Calculated properties

orthorhombic ZrNiSi (Imma) by BEEF-vdW => near-Fermi-level density of states (DOS, window half-width ≈ 0.2 eV) 0.962 states/eV per atom
B2PAs (I-42d) by DFT (PBEsol) => cell length a 4.650 Å, cell parameter along the c axis 9.285 Å, mass per unit volume 4.219 g/cm3, average nearest-neighbour interatomic distance 1.987 Å, shortest As–neighbor distance in the first coordination shell 2.067 Å, distance from arsenic to the furthest atom in its first coordination sphere 2.067 Å
Mg3Zn5S8 (P3m1) by hybrid DFT (HSE06) => calculated E_g^dir 3.528 eV
monoclinic NaPbH (P21/m) by DFT (r2SCAN) => heat of formation -0.12 eV per atom
tetragonal PbCdSn2Sb4 (I-4) by PET-OMat-S (machine-learned potential) => heat of formation 0.06 eV per atom
Al3N2P (Imm2), +1.6% biaxial strain in the (001) plane, other dimensions held by revM06 => calculated E_g^dir 2.185 eV
tetragonal Ba2CaAl (P4/mmm) by OFR2 => heat of formation -0.08 eV per atom
elpasolite Cs2LiLaCl6 by evGW@r2SCAN => calculated E_g^dir 8.617 eV
Mg2Pb3S4Se (R3m) by hybrid DFT (HSE06) => calculated E_g^dir 1.974 eV
rhombohedral Cu2AlGa3O8 (R-3m) by PBEsol+DMFT => calculated E_g 4.39 eV
tetragonal Ga2AlAs3 (I-4m2), P = 1 GPa by DFT (r2SCAN) (remark: without LO-TO splitting) => maximum zone-center phonon frequency (no LO-TO splitting) 386 cm^-1
Y2VBiO8 (I-4m2) by DD-RSH-CAM => calculated E_g 4.81 eV
hexagonal Ga2TeS (P63mc), biaxially strained by +2.4% in the (0001) plane by PBEsol+D3(BJ) => volume 25.5 Å³ per atom
rhombohedral AuSiAs (R3m) by DFT-LDA => effective mass of electrons 0.16 m_e
trigonal ZrSn2S4Se2 (P3m1), P = 4 GPa by r2SCAN+D3(BJ) => calculated E_g^dir 1.387 eV
Ni2B (I4/mcm), +1% biaxial strain in the (001) plane by PET-MAD-S 1.6 (machine-learned potential) => lowest zone-center optical phonon frequency (negative if imaginary) 138.6 cm^-1
PdAuIn2 (P-3m1), +3% biaxial strain in the (0001) plane, other dimensions held by LDA+SOC => near-Fermi-level density of states (DOS, window half-width ≈ 0.2 eV) 0.430 states/eV per atom, Fermi velocity averaged over the Fermi surface 8.810 10⁵ m/s
Si-I by M06-SX => calculated E_g 0.94 eV [measured: band gap = 1.12 eV (cubic, 298 K)]
BaCa2P2 (P-3m1), -1.5% uniaxial strain along [11-20] by DFT (r2SCAN) => ε(0) 14.1
tetragonal Na2ZnSnS4 (I-42m) by r2SCAN+D3(BJ) => calculated E_g 1.86 eV [measured: Na2ZnSnS4 (tetragonal, I-4): band gap = 3.1 eV]
cubic RuCuAl6 (Fm-3m) by DFT (PBEsol) => bulk modulus B 128 GPa
orthorhombic BeCdSe2 (Pmc21) by DFT (r2SCAN) => volume 22.4 Å³ per atom
hexagonal Ca2AuCuP2 (P-6m2), (10-10) plane strained biaxially by +1%, remaining dimensions unchanged by DFT-LDA => near-Fermi-level density of states (DOS, window half-width ≈ 0.2 eV) 0.213 states/eV per atom
orthorhombic IrRh2Al3 (Cmmm) by PET-OMat-S (machine-learned potential) => lowest zone-center optical phonon frequency (negative if imaginary) 113.6 cm^-1
Sc4Au3In (R-3m) by PET-OMat-S (machine-learned potential) => Hill shear modulus 30.47 GPa, isotropic Young's modulus in the Voigt–Reuss–Hill (VRH) scheme 82.15 GPa, elastic stiffness coefficient c11 139.4 GPa, elastic stiffness coefficient c12 75.84 GPa, elastic stiffness coefficient c13 56.73 GPa, elastic stiffness coefficient c33 153.1 GPa
tetragonal NiZn8 (I4/mmm) by DFT (PBEsol) => near-Fermi-level density of states (DOS, window half-width ≈ 0.2 eV) 0.276 states/eV per atom
rhombohedral Mg2Zn3S4Se (R3m) by DFT (r2SCAN) => effective mass of electrons 0.21 m_e
LaScO3 (R3c) by GW (G₀W₀@r2SCAN) => calculated E_g 6.39 eV [measured: LaScO3 (Pnma): band gap = 6.0 eV (onset of optical conductivity)]
cubic Ba2ErPO6 (Fm-3m) by MACE-MPA-0 (machine-learned potential) => lowest zone-center optical phonon frequency (negative if imaginary) 121.9 cm^-1
Sr2AgP (R-3m) by DFT (r2SCAN) => heat of formation -0.77 eV per atom
wurtzite BeS (P63mc), biaxially strained by +2% in the (0001) plane by PBEsol+D3 => calculated E_g 4.84 eV [measured: unstrained BeS (F-43m): band gap = 5.5 eV]
In2GaAlO6 (P-6m2) by DFT (PBEsol) => volume 11.3 Å³ per atom